Calculated properties

When HfCuNi [I4mm] is calculated with PET-OMat-S (machine-learned potential), the elastic constant C44 is 59.49 GPa, the Poisson's ratio (Hill average) is 0.327, the longitudinal speed of sound in a polycrystal is 4.416 km/s, the transverse speed of sound in a polycrystal is 2.239 km/s and the elastic Debye temperature is 305.8 K. We ran r2SCAN+D3(BJ) on HgO [P3_221] (uniaxial strain ε = +1.6% along [0001]) (remark: doubtful: two programs disagree under rVV10) and found that its calculated band gap is 1.66 eV. Experiment gives unstrained HgO (Pnma) a band gap of 2.2 eV (at an unstated temperature). When Pb4ZnS4Se [R3m] is calculated with HSE, the density is 7.192 g/cm³, the mean distance to the nearest neighbour is 2.789 Å, the lattice constant a is 4.116 Å, the lattice constant c is 52.00 Å and the mean distance from the Zn site to its 6 nearest neighbours is 2.760 Å. We ran AM05 on Ac4N2Te3 [C2/m] and found that its mean electron mass is 0.42 m_e. We ran TASK on AgAlSe2 [P-4m2] (+1.2% biaxial strain in the (001) plane) and found that its calculated smallest direct gap is 2.294 eV. In the lab, unstrained AgAlSe2 (I-42d) shows a band gap of 2.7 eV (powder, diffuse reflectance). When 2H-WTe2 [P63/mmc] (+0.8% biaxial strain in the (0001) plane) is calculated with r2SCAN+rVV10 (remark: without LO-TO splitting), the top optical phonon is 246 cm-1. When Ag2GeSiSe4 [Fmm2] is calculated with HSE, the mean electron mass is 0.31 m_e. We ran HSE03 on Ba3Ca3Bi2SbH3 [R32] (remark: without LO-TO splitting) and found that its top optical phonon is 772 cm-1. We ran WC on ordered Mg0.75Zn0.25Te [P-43m] (+1.5% equibiaxial strain in (111)) and found that its energy relative to the unstrained cell is 3.044 meV/atom and its mean in-plane stress, positive in tension is 1.005 GPa. When La4YBiO6 [C2/m] is calculated with MS-PBEl, the density of states within about 0.4 eV of the Fermi level is 0.362 states/eV per atom. We ran HSE12 on Sn2AlNbO6 [Pmm2] and found that its calculated smallest direct gap is 2.482 eV. We ran HSE on Ba2ZrTiS6 [Fm-3m] and found that its calculated smallest direct gap is 0.744 eV.